[GGA-PBEsol] BaRu3Cu2 (space group P6/mmm, No. 191) (remark: without LO-TO splitting): highest optical phonon frequency at Γ = 258 1/cm
[GGA-PBEsol] Ba2SbBr (space group R-3m, No. 166) (remark: without LO-TO splitting): highest optical phonon frequency at Γ = 112 1/cm
[SevenNet-l3i5 (machine-learned potential)] ZnPb3S3Se (space group R3m) (remark: without LO-TO splitting): highest optical phonon frequency at Γ = 241 1/cm
[GGA-PBEsol] Sc2Pd2Sn (space group P4/mbm, No. 127) (remark: without LO-TO splitting): highest optical phonon frequency at Γ = 242 1/cm
[PET-MAD-S 1.6 (machine-learned potential)] InAlWSe6 (space group P-31c) (remark: without LO-TO splitting): highest optical phonon frequency at Γ = 302 1/cm
[SevenNet-0 (machine-learned potential)] BaSi2 (space group P4332, No. 212) (remark: without LO-TO splitting): highest optical phonon frequency at Γ = 264 1/cm; vs experimental value: BaSi2 (orthorhombic, Pnma): highest zone-centre phonon 486 cm⁻¹ (film, Raman microscopy)
[rev-vdW-DF2] ordered HfS0.5Se1.5 (space group P3m1, No. 156) (remark: without LO-TO splitting): highest optical phonon frequency at Γ = 298 1/cm
[MACE-MPA-0 (machine-learned potential)] LiNbRhIn (space group F-43m, No. 216) (remark: without LO-TO splitting): highest optical phonon frequency at Γ = 376 1/cm
[GGA-PBEsol] Na3CaYTe4 (space group P-43m, No. 215) (remark: without LO-TO splitting): highest optical phonon frequency at Γ = 223 1/cm
[HSE06+D3(BJ)] C5H5ClIAs (space group P21/m, No. 11), at 3 GPa (remark: without LO-TO splitting): highest optical phonon frequency at Γ = 3242 1/cm
[SevenNet-l3i5 (machine-learned potential)] PdAu2Sn4 (space group R-3m) (remark: without LO-TO splitting): highest optical phonon frequency at Γ = 134 1/cm
[MACE-MPA-0 (machine-learned potential)] SmNiSi (space group I41md) (remark: without LO-TO splitting): highest optical phonon frequency at Γ = 313 1/cm
[LDA] RbZrBr3 (space group P63/mmc, No. 194) (remark: without LO-TO splitting): highest optical phonon frequency at Γ = 229 1/cm
[r2SCAN+D3(BJ)] C6H6N2O2Te (space group P-1, No. 2), at 0.5 GPa (remark: without LO-TO splitting): highest optical phonon frequency at Γ = 3464 1/cm
[GGA-PBEsol] ordered Cs0.5Rb0.5HCl2 (space group I422, No. 97) (remark: without LO-TO splitting): highest optical phonon frequency at Γ = 1030 1/cm
[rVV10] PPbF7 (space group P-1, No. 2) (remark: without LO-TO splitting): highest optical phonon frequency at Γ = 781 1/cm
[MACE-MPA-0 (machine-learned potential)] Zr2CrAu (space group P4/mmm) (remark: without LO-TO splitting): highest optical phonon frequency at Γ = 192 1/cm
[PET-OMat-S (machine-learned potential)] BaLuCuS2Se (space group Cmcm, No. 63) (remark: without LO-TO splitting): highest optical phonon frequency at Γ = 267 1/cm
[PET-MAD-S 1.6 (machine-learned potential)] LuWF6 (space group Fm-3m, No. 225) (remark: without LO-TO splitting): highest optical phonon frequency at Γ = 597 1/cm
[PET-OMat-S (machine-learned potential)] MoCo3NiSi7 (space group Pmm2) (remark: without LO-TO splitting): highest optical phonon frequency at Γ = 389 1/cm
[CHGNet 0.3.0 (machine-learned potential)] La3V2O7 (space group I4/mmm, No. 139) (remark: not the ground state; without LO-TO splitting): highest optical phonon frequency at Γ = 580 1/cm
[MACE-MPA-0 (machine-learned potential)] La6Sn3S2 (space group I4/mmm, No. 139) (remark: without LO-TO splitting): highest optical phonon frequency at Γ = 287 1/cm
[r2SCAN+D3(BJ)] C14N2H6SeS (space group P1, No. 1), at 4.5 GPa (remark: without LO-TO splitting): highest optical phonon frequency at Γ = 3280 1/cm
[optPBE-vdW] Be4OsGe (space group F-43m, No. 216) (remark: without LO-TO splitting): highest optical phonon frequency at Γ = 725 1/cm